Simulation summary

aluminum gallium lead bromide AlGaPbBr6 [R3] | rSCAN | calculated energy band gap: 3.08 eV
In6PSb5 [Pmm2] | N12-SX | calculated energy band gap: 0.23 eV
zirconium titanium cobalt silicide ZrTi2Co2Si3 [Cmcm] | HSE12s | calculated energy band gap: 0.00 eV
TiMo8 [I4/mmm], (110) surface, 13.3 Å film | DFT (PBEsol) | calculated energy band gap: 0.00 eV
indium gallium aluminum arsenide In2GaAl2As5 [C2], (100) face, 18.5 Å film | optB88-vdW | calculated energy band gap: 1.08 eV
niobium tin sulfide Nb2Sn3S10 [C2/m] | r2SCAN+D3(BJ) | calculated energy band gap: 0.18 eV
MgSc5Ir4 intermetallic [P4/mmm] | optB88-vdW | calculated energy band gap: 0.00 eV
ZrTi2Nb6 intermetallic [C2/m], (010) face, 6.9 Å film | HSE12s | calculated energy band gap: 0.00 eV
BaPtO3 [P63mc] | HSE06 hybrid DFT | calculated energy band gap: 3.76 eV
RuRh2Pd intermetallic [R-3m], (11-20) face, 8.0 Å film | HSE06 hybrid DFT | calculated energy band gap: 0.00 eV
PH4I [P4/nmm], nanosheet, 1 layer | vdW-DF-C09 | calculated energy band gap: 4.02 eV
lithium superoxide (001) surface [Pbca], 11.0 Å film | HSE06 hybrid DFT | calculated energy band gap: 2.03 eV
tin monoselenide [P21/m] | HSE06 hybrid DFT | calculated energy band gap: 0.57 eV [observed: SnSe (Pnma): band gap 0.9 eV (approximate)]
SrMgZn intermetallic [P4/nmm] | DFT (PBEsol) | calculated energy band gap: 0.00 eV
CuAuSn intermetallic [F-43m] | TM | calculated energy band gap: 0.00 eV
TaNi intermetallic [P4/nmm] | r2SCAN meta-GGA | calculated energy band gap: 0.00 eV
Mn2As, (110) film, about 8 Å thick, with Cu for the outermost Mn | HISS | calculated energy band gap: 0.00 eV
RbTlS [P3m1], (11-20) surface, 8.6 Å film | DFT (PBEsol) | calculated energy band gap: 1.70 eV
Co2Pt [I4/mmm], (110) surface, 9.3 Å film | DFT-LDA | calculated energy band gap: 0.00 eV
silver ferrite (001) surface [C2/c], 9.9 Å film | HSE06 hybrid DFT (remark: doubtful) | calculated energy band gap: 2.18 eV [observed: bulk AgFeO2 (3-layer polytype, R-3m): optical gap 1.82 eV (powder, diffuse reflectance)]
MnCu4TeSe3 [Cm] | DFT (PBEsol) | calculated energy band gap: 0.00 eV
lithium erbium sulfide LiErS2 [R-3m] | PBEsol+SOC | calculated energy band gap: 0.00 eV
HfTa2Ge2 [P4/mbm], (100) surface, 10.4 Å film | r2SCAN meta-GGA | calculated energy band gap: 0.00 eV
W3Ir2Ni [Amm2] | DFT (PBEsol) | calculated energy band gap: 0.00 eV
palladium platinum germanide PdPtGe [P3m1], (11-20) face, 8.1 Å film | HSE06 hybrid DFT | calculated energy band gap: 0.00 eV
NbMo2TiTe4Se4 [Pm] | HSE06 hybrid DFT | calculated energy band gap: 0.00 eV
ZnCd4S4Se [Imm2] | HSE06 hybrid DFT | calculated energy band gap: 1.98 eV
vanadium tantalum niobium carbide VTa2NbC4 [R3m] | HSE06 hybrid DFT | calculated energy band gap: 0.00 eV
strontium selenate (001) surface [P21/c], 3.5 Å film | HSE06 hybrid DFT | calculated energy band gap: 5.97 eV
lanthanum gallium telluride La2GaTe [Cmcm], (001) face, 8.7 Å film | HSE06 hybrid DFT | calculated energy band gap: 0.00 eV
sodium lithium beryllium phosphide NaLiBe2P2 [P-3m1], (11-20) face, 9.1 Å film | HSE06 hybrid DFT | calculated energy band gap: 2.09 eV
titanium telluride Ti2Te3 [C2/m], (100) face, 18.0 Å film | DFT (PBEsol) | calculated energy band gap: 0.00 eV